DFT results

| formula | symmetry | case | functional | remark | result | expt. |
|---|---|---|---|---|---|---|
| Cu2CdTiSe2Te2 | Fmm2 | - | PET-OMat-S (machine-learned potential) | - | mean atomic volume 27 A^3/atom | - |
| Ca2Cu3 | - | (10-10)-oriented film, about 11 Å thick | HSE06 | - | calculated energy band gap 0.0 eV | - |
| TiWMoAl | F-43m | neutral Ti_Al, 32-atom cell | MVS | - | density of states within about 0.4 eV of the Fermi energy 0.714 states/eV per atom | - |
| Sr3Ca4Zn | P4/mmm | neutral Ca_Sr (site 1 of 2), 32-atom cell | PBEsol | - | density of states within about 0.4 eV of the Fermi energy 1.181 states/eV per atom | - |
| HgPb2Br4(001) slab | C2/m | 14.4 Å film | HSE12s | - | calculated energy band gap 2.8 eV | - |
| NaAgCl6 | P-1 | Br_Cl (3-fold site), 1 in 24 | r2SCAN+D3(BJ) | - | substitution energy E_sub 0.2 eV | - |
| Hf2SnS4Se2 | P-3m1 | P_Se, 1 in 8 | LDA | doubtful | total spin magnetic moment of the cell 0.431 μ_B; maximum site-projected spin moment 0.108 μ_B | - |
| Lu2O3 | R-3c | - | HSE06 | - | calculated energy band gap 5.9 eV | Lu2O3 (Ia-3): band gap = 5.5 eV (optical edge) |
| ordered Hg0.5Zn0.5Te(110) slab | I-42d | 11.1 Å film | PBEsol | - | electron affinity 4.0 eV | - |
| NaLuPd6O8 | Pm-3 | neutral Pd_i, 32-atom cell, from the pure elements | r2SCAN | - | formation energy 4.3 eV | - |
| copper germanium selenide(010) slab | Cmc2_1 | 10.1 Å film | HSE06 | - | surface energy γ 0.2 J/m^2 | - |
| InGa3As2Sb2 | P-4m2 | - | B1WC | - | calculated energy band gap 0.4 eV | - |
| Cu2SiSe3(100) slab | Cmc2_1 | 5.7 Å film | PBEsol | - | electron affinity 4.0 eV | - |
| SnAs | - | P substituting for As in a sheet, 1 in 18 | r2SCAN | - | calculated largest energy gap near the Fermi level 1.487 eV; calculated occupied-unoccupied gap 1.487 eV | - |
| AgAl5 | P3m1 | neutral Al_i, 48-atom cell | r2SCAN+SOC | - | density of states within about 0.4 eV of the Fermi energy 0.355 states/eV per atom | - |
| fergusonite gadolinium tantalate(010) slab | C2/c | 16.5 Å film | PBEsol | - | maximum site-projected spin moment 6.871 μ_B | - |